Calculated properties

compound  symmetry  system  functional  result  measured
antifluorite disodium selenide  Fm-3m, no. 225  -2% biaxial strain parallel to (110)  DFT-PBEsol  density 2.735 g/cm³; mean distance to the nearest neighbour 2.889 Å; shortest distance from Se to its first shell of neighbours 2.889 Å; longest distance from Se to its first shell of neighbours 2.932 Å; strain normal to the (110) plane 1.358 %  unstrained Na2Se (Fm-3m): density 2.63 g/cm³ (283 K)
ordered SbP1.5As0.5Al  P3m1, no. 156  -  DFT-PBEsol  density 3.868 g/cm³; mean distance to the nearest neighbour 2.480 Å; lattice constant a 3.887 Å; lattice constant c 15.27 Å; mean distance from the Sb site to its 4 nearest neighbours 2.727 Å  -
LaRu2  P6/mmm, no. 191  -  DFT (r2SCAN)  density 8.294 g/cm³; mean distance to the nearest neighbour 2.702 Å; lattice constant a 4.151 Å; lattice constant c 4.576 Å; mean distance from the Ru site to its 3 nearest neighbours 2.397 Å  -
Heusler TiRu2Al  -  -  DFT-PBEsol  density 8.408 g/cm³; mean distance to the nearest neighbour 2.609 Å; lattice constant a 6.026 Å; mean distance from the Ti site to its 8 nearest neighbours 2.609 Å  -
NaTlS2  R-3m, no. 166  -  DFT (r2SCAN)  density 5.456 g/cm³; mean distance to the nearest neighbour 2.771 Å; lattice constant a 3.922 Å; lattice constant c 19.98 Å; mean distance from the S site to its 6 nearest neighbours 2.813 Å  -
ZrWAl6  P4/mmm, no. 123  -  DFT-PBEsol  density 5.704 g/cm³; mean distance to the nearest neighbour 2.723 Å; lattice constant a 3.851 Å; lattice constant c 8.578 Å; mean distance from the Zr site to its 12 nearest neighbours 2.861 Å  -
CsCl-type ScAg  -  -  DFT-PBEsol  density 6.552 g/cm³; mean distance to the nearest neighbour 2.930 Å; lattice constant a 3.383 Å; mean distance from the Ag site to its 8 nearest neighbours 2.930 Å  a = 3.412 Å (experimental lattice constant quoted from earlier work)
rock-salt PbSe  Fm-3m  +3.6% uniaxial strain along [001]  DFT-PBEsol  density 8.114 g/cm³; mean distance to the nearest neighbour 3.043 Å; shortest distance from Pb to its first shell of neighbours 3.043 Å; longest distance from Pb to its first shell of neighbours 3.162 Å; mean transverse strain -0.279 %  unstrained PbSe (rock-salt, Fm-3m): density 8.27 g/cm³